Compound, Space group, Case, expt., Functional, Remark, Result
In4Al4P7As, Pm, "neutral Al vacancy (site 4 of 4), 32-atom cell", -, PBEsol, -, calculated widest gap near the Fermi level 0.868 eV; calculated gap between filled and empty levels 0.000 eV
Mn3WO6, R3, "Fe_Mn (site 2 of 3), 1 of 12 replaced", -, HSE06, doubtful, calculated widest gap near the Fermi level 1.892 eV
Na3TlI4, Cmmm, "Te_I (next to 5 Na and 1 Tl), 25% Te substitution", -, r2SCAN, -, calculated widest gap near the Fermi level 2.487 eV; calculated gap between filled and empty levels 0.000 eV
KSn2I5, Fmmm, -, -, M06-SX, doubtful: the cell's symmetry or starting geometry may have kept it from a lower structure, calculated widest gap near the Fermi level 2.524 eV; calculated gap between filled and empty levels 2.524 eV
Mg2SiO4, P-3m1, "Mn substituting for Mg (site 1 of 2), 1 in 12", "undoped Mg2SiO4 (forsterite, Pnma): optical gap = 7.5 eV (single crystal, onset of absorption, possibly excitonic, band gap may be higher, optical transmission)", AM05+U, -, calculated widest gap near the Fermi level 4.099 eV; calculated gap between filled and empty levels 4.099 eV
TeOF2, Pca2_1, "N_O, 12.5% N substitution", -, MGGAC, -, calculated widest gap near the Fermi level 1.804 eV; calculated gap between filled and empty levels 1.584 eV
B3N2P, C222, "C_N (site 3 of 3), 1 of 8 replaced", -, HSE06, -, calculated widest gap near the Fermi level 1.169 eV; calculated gap between filled and empty levels 0.000 eV
LaLuCu2O2Se2, P4mm, "Cl_O, 1 of 8 replaced", -, HSE06, -, calculated widest gap near the Fermi level 1.772 eV; calculated gap between filled and empty levels 0.000 eV
Hf3Ti2Se8Te2, -, "Cl_Se (site 1 of 8) in a sheet, 1 of 16 replaced", -, HSE06, -, calculated widest gap near the Fermi level 0.235 eV; calculated gap between filled and empty levels 0.000 eV
Mg4CdZnS6, P2/m, -, -, HISS, -, calculated widest gap near the Fermi level 2.984 eV; calculated gap between filled and empty levels 2.984 eV
NaAg2PS4, I-42m, "Si_P, 1 of 4 replaced", -, rVV10, -, calculated widest gap near the Fermi level 1.307 eV; calculated gap between filled and empty levels 0.000 eV
RbAuCdS2, Pcca, -, RbAuCdS2 (orthorhombic): band gap = 2.81 eV, DD-RSH-CAM, -, calculated widest gap near the Fermi level 3.762 eV; calculated gap between filled and empty levels 3.762 eV
β-bismuth orthoniobate, -, -, "optical gap = 3.36 eV (at an unstated temperature, by diffuse reflectance, on a polycrystal)", revM11, -, calculated widest gap near the Fermi level 9.437 eV; calculated gap between filled and empty levels 9.437 eV
dimagnesium tricarbide, C2/m, "Pb_Mg, 12.5% Pb substitution", -, HSE12, -, calculated widest gap near the Fermi level 1.798 eV; calculated gap between filled and empty levels 1.798 eV
MgHfTi2O7, C2, "neutral V_O (site 2 of 4), cell size N_atoms = 33", -, HSE06, -, calculated widest gap near the Fermi level 3.593 eV; calculated gap between filled and empty levels 1.954 eV
La2SnI2, R-3m, -, -, optPBE-vdW, -, calculated widest gap near the Fermi level 0.318 eV; calculated gap between filled and empty levels 0.318 eV
Pb7SnSe8, P-1, "neutral Se vacancy (site 3 of 4), 32-atom cell", -, GW (G0W0@r2SCAN), -, calculated widest gap near the Fermi level 0.281 eV; calculated gap between filled and empty levels 0.281 eV
γ-manganese tetraphosphide, -, -, "MnP4 (monoclinic 8-layer (8L), C2/c): band gap = 0.28 eV (single crystal, thermal gap, twice the resistivity activation energy, resistivity vs temperature)", PBEsol, -, calculated widest gap near the Fermi level 0.550 eV; calculated gap between filled and empty levels 0.550 eV
Mg2Cd5Se2Te5, Cm, -, -, HSE06, -, calculated widest gap near the Fermi level 1.300 eV; calculated gap between filled and empty levels 1.300 eV
In3Ga3S2Se4, P3m1, "Cl_Se (site 1 of 4), 1 of 12 replaced", -, HSE06+D3(BJ), doubtful, calculated widest gap near the Fermi level 1.153 eV; net spin moment of the cell 0.500 μB; largest spin moment on one atom 0.019 μB
WMo3Se2Te6, Cm, "neutral Se_Te (site 1 of 6), cell size N_atoms = 24", -, HSE06, -, calculated widest gap near the Fermi level 0.858 eV; calculated gap between filled and empty levels 0.858 eV
distrontium stannate, P4_2/ncm, "Fe_Sn, 1 of 4 replaced", "undoped Sr2SnO4 (Cmce): optical gap = 4.6 eV (roughly, at an unstated temperature, by optical absorption)", r2SCAN+SOC, -, calculated widest gap near the Fermi level 0.616 eV; calculated gap between filled and empty levels 0.616 eV
SrHI, -, sheet, -, HSE06, -, calculated widest gap near the Fermi level 4.973 eV; calculated gap between filled and empty levels 4.973 eV
Ba2ZrTiN4, P4mm, "C_N (next to 1 Zr), 1 of 16 replaced", -, PBE0, doubtful, calculated widest gap near the Fermi level 0.881 eV; net spin moment of the cell 1 μB
ordered ZnS0.5Te0.5, Cm, "Bi_Te (site 2 of 3), 1 of 9 replaced", undoped ZnS0.5Te0.5 (alloy): band gap = 2.36 eV, HSE06, -, calculated widest gap near the Fermi level 0.337 eV; calculated gap between filled and empty levels 0.000 eV
Zr2PtS6, P-3m1, -, -, rVV10, -, calculated widest gap near the Fermi level 0.523 eV; calculated gap between filled and empty levels 0.523 eV
Ba2SrTi3O9, Cmm2, "neutral O vacancy (site 2 of 4), 30-atom cell", -, HSE06, "doubtful: the moment doesn't fit the electron count, so bands are partly filled on this k-mesh", calculated widest gap near the Fermi level 2.635 eV; calculated gap between filled and empty levels 0.000 eV; net spin moment of the cell 1.25 μB; largest spin moment on one atom 0.159 μB
In3Ga3Al2P8, Pmm2, "neutral Al vacancy (site 1 of 2), 64-atom cell", -, HSE06, -, calculated widest gap near the Fermi level 1.696 eV; calculated gap between filled and empty levels 0.000 eV
double perovskite Ba2CdWO6, Fm-3m, "neutral V_Ba, cell size N_atoms = 30", -, HSE06, -, calculated widest gap near the Fermi level 3.304 eV; calculated gap between filled and empty levels 0.584 eV; net spin moment of the cell 2 μB; largest spin moment on one atom 0.541 μB
alpha-trizinc divanadate, -, -, "band gap = 2.96 eV (powder, UV-vis absorption edge with integrating sphere)", r2SCAN+D3(BJ), -, calculated widest gap near the Fermi level 3.055 eV; calculated gap between filled and empty levels 3.055 eV
M'-gadolinium orthotantalate, -, -, -, RS-DDH, -, calculated widest gap near the Fermi level 6.026 eV; calculated gap between filled and empty levels 6.026 eV; largest spin moment on one atom 6.934 μB
Al2SSe2, I41md, -, -, LDA, -, calculated widest gap near the Fermi level 2.437 eV; calculated gap between filled and empty levels 2.437 eV